Computed values

Calculations on germanium diselenide in Fdd2 with DFT (PBE) yield a lattice parameter a of 11.77 Å, a b-axis lattice constant of 24.15 Å, a c-axis length of 8.549 Å, a ρ of 3.782 g/cm^3, an average distance from each atom to its closest neighbor of 2.396 Å and a shortest interatomic distance of 2.395 Å. In the lab, GeSe2 (orthorhombic) shows a density of 4.345 g/cm³.

Calculations on Zn5Se2Te3 in R3m with DFT (PBEsol) yield a lattice parameter a of 4.175 Å, a c-axis length of 50.99 Å, a ρ of 5.617 g/cm^3, an average distance from each atom to its closest neighbor of 2.522 Å and a shortest interatomic distance of 2.434 Å.

Calculations on sulfur on the selenium site in Hg3SeTe2 in I-4m2 (on 1 of 5 sublattice sites) with r2SCAN meta-GGA yield a lattice parameter a of 4.551 Å, a c-axis length of 19.30 Å, an average of the 4 shortest interatomic distances from the doping site of 2.619 Å and a ΔV_atom/V_atom of -0.792 %.

Calculations on wurtzite SiGe in P63mc with DFT-LDA yield a lattice parameter a of 3.881 Å and a c-axis length of 6.413 Å.

With DFT (PBEsol), we obtain for TiNiSi2 in Pmn21 a lattice parameter a of 3.790 Å, a b-axis lattice constant of 5.438 Å, a c-axis length of 4.945 Å, a ρ of 5.302 g/cm^3, an average distance from each atom to its closest neighbor of 2.402 Å and a shortest interatomic distance of 2.348 Å.

Calculations on Li2MnCoP2 in P-4m2 with DFT (PBE) yield a lattice parameter a of 3.705 Å and a c-axis length of 5.884 Å.

With DFT (PBEsol), we obtain for CeNi2GaAs in I4mm a lattice parameter a of 4.067 Å and a c-axis length of 9.697 Å.

Calculations on HfTa2C3 in P-3m1 with DFT (PBEsol) yield a lattice parameter a of 3.177 Å and a c-axis length of 7.778 Å.

With DFT-LDA, we obtain for Ga3AlN4 in P3m1 a lattice parameter a of 3.140 Å and a c-axis length of 10.21 Å.

Calculations on CaNiZnP2 in I-4m2 with DFT (PBEsol) yield a lattice parameter a of 3.860 Å and a c-axis length of 10.37 Å.

With DFT (PBE), we obtain for phosphorus on the carbon site in 3C-silicon carbide in F-43m (6.25% P-doped) a lattice parameter a of 4.430 Å, an average of the 4 shortest interatomic distances from the doping site of 2.178 Å and a ΔV_atom/V_atom of 3.477 %.

Calculations on zinc on the aluminum site in Ga2AlSb3 in P3m1 (on 1 of 4 sublattice sites) with DFT (PBE) yield a lattice parameter a of 4.384 Å, a c-axis length of 10.78 Å, an average of the 4 shortest interatomic distances from the doping site of 2.651 Å and a ΔV_atom/V_atom of -0.652 %.

With r2SCAN meta-GGA, we obtain for arsenic on the phosphorus site (next to 3 Al and 1 P) in GaAlP2 in R3m (on 1 of 14 sublattice sites) a lattice parameter a of 3.863 Å, a c-axis length of 19.41 Å, an average of the 4 shortest interatomic distances from the doping site of 2.418 Å and a ΔV_atom/V_atom of 0.859 %.

With r2SCAN meta-GGA, we obtain for vanadium on the titanium site (site 1 of 2) in Zr4Ti4N5 in P-4m2 (on 1 of 8 sublattice sites) a lattice parameter a of 4.414 Å, a c-axis length of 9.038 Å, an average of the 3 shortest interatomic distances from the doping site of 2.192 Å and a ΔV_atom/V_atom of -0.162 %.

With DFT (PBEsol), we obtain for CrMo3C2N2 in P-6m2 a lattice parameter a of 2.824 Å, a c-axis length of 11.04 Å, a ρ of 8.535 g/cm^3, an average distance from each atom to its closest neighbor of 2.114 Å and a shortest interatomic distance of 2.038 Å.

With r2SCAN meta-GGA, we obtain for CoPt2NiSi2 in R3m a lattice parameter a of 3.808 Å and a c-axis length of 19.60 Å.

With DFT (PBEsol), we obtain for rock-salt niobium monocarbide a lattice parameter a of 4.447 Å. Measurements on it find a = 4.46 Å (fcc).

Calculations on arsenic on the silicon site in ThCo2Si2 in I4/mmm (on 1 of 10 sublattice sites) with DFT (PBEsol) yield a lattice parameter a of 4.000 Å, a c-axis length of 9.578 Å, an average of the 5 shortest interatomic distances from the doping site of 2.396 Å and a ΔV_atom/V_atom of 0.539 %.

With r2SCAN meta-GGA, we obtain for Zn4S3Se in P3m1 a lattice parameter a of 3.854 Å, a c-axis length of 12.66 Å, a ρ of 4.453 g/cm^3, an average distance from each atom to its closest neighbor of 2.347 Å and a shortest interatomic distance of 2.330 Å.

With DFT (PBEsol), we obtain for vanadium on the tantalum site (site 2 of 2) in TaSiC2 in P3m1 (12.5% V-doped) a lattice parameter a of 3.187 Å, a c-axis length of 10.86 Å, an average of the 4 shortest interatomic distances from the doping site of 1.947 Å and a ΔV_atom/V_atom of -1.511 %.

With DFT (PBE), we obtain for substitutional molybdenum in bcc chromium (on 1 of 32 sublattice sites) (remark: doubtful) a lattice parameter a of 2.858 Å, an average of the 8 shortest interatomic distances from the doping site of 2.516 Å and a ΔV_atom/V_atom of 1.324 %.

Calculations on LiMg2Sn in Cm with DFT-LDA yield a lattice parameter a of 10.88 Å, a b-axis lattice constant of 3.329 Å, a c-axis length of 5.138 Å, a ρ of 3.509 g/cm^3, an average distance from each atom to its closest neighbor of 2.964 Å and an interaxial angle β in the conventional cell of 117.6 degrees.

Calculations on aluminum on the zinc site in ZnSn3O4 in I4mm (on 1 of 4 sublattice sites) with r2SCAN+D3(BJ) yield a lattice parameter a of 5.323 Å, a c-axis length of 9.288 Å, an average of the 4 shortest interatomic distances from the doping site of 1.808 Å and a ΔV_atom/V_atom of -1.614 %.

Calculations on Ga3PAs2 in P3m1 with DFT (PBE) yield a lattice parameter a of 3.993 Å and a c-axis length of 19.75 Å.

Calculations on HfZrS4 in I-4m2 with r2SCAN meta-GGA yield a lattice parameter a of 5.048 Å, a c-axis length of 11.18 Å, a ρ of 4.640 g/cm^3, an average distance from each atom to its closest neighbor of 2.522 Å and a shortest interatomic distance of 2.507 Å.

With DFT-LDA, we obtain for a 2D sheet of BiNbSe4 a lattice parameter a of 3.678 Å, a b-axis lattice constant of 6.844 Å, an average distance from each atom to its closest neighbor of 2.611 Å, a distance between the outermost atomic planes of 3.203 Å and a mean bond length at the Nb site for 6-fold coordination of 2.580 Å.

Calculations on boron on the zinc site (site 1 of 2) in BeZn5O6 in P31m (20% B-doped) with DFT (PBE) yield a lattice parameter a of 5.419 Å, a c-axis length of 4.860 Å, an average of the 4 shortest interatomic distances from the doping site of 1.514 Å and a ΔV_atom/V_atom of -9.190 %.

Calculations on Sc3InAlN5 in R3m with DFT-LDA yield a lattice parameter a of 3.125 Å and a c-axis length of 37.79 Å.

With DFT (PBEsol), we obtain for aluminum on the lead site in L12 Pt3Pb in Pm-3m (on 1 of 8 sublattice sites) a lattice parameter a of 4.046 Å, an average of the 12 shortest interatomic distances from the doping site of 2.773 Å and a ΔV_atom/V_atom of -1.605 %.

Calculations on copper germanium selenide in Cc with DFT (PBEsol) yield a lattice parameter a of 6.749 Å, a b-axis lattice constant of 11.75 Å, a c-axis length of 6.799 Å, a ρ of 5.702 g/cm^3, an average distance from each atom to its closest neighbor of 2.373 Å and an interaxial angle β in the conventional cell of 109.3 degrees. In the lab, it shows a = 6.77, b = 11.862, c = 6.771 Å (single crystal, 293 K, single-crystal X-ray diffraction, on the paper's own axes). In the lab, Cu2GeSe3 (Imm2) shows a density of 5.65 g/cm³.

Calculations on Al substituting for Mo (site 4 of 4) in Mo2S2SeTe in P3m1 (1 in 12) with r2SCAN+rVV10 yield a lattice parameter a of 3.322 Å, a c-axis length of 25.72 Å, an average of the 6 shortest interatomic distances from the doping site of 2.477 Å and a ΔV_atom/V_atom of 0.362 %.

Calculations on stannite Cu2CdSnSe4 in I-42m with DFT (PBEsol) yield a lattice parameter a of 5.804 Å and a c-axis length of 11.40 Å. Measurements on it find a = 5.819 Å (tetragonal).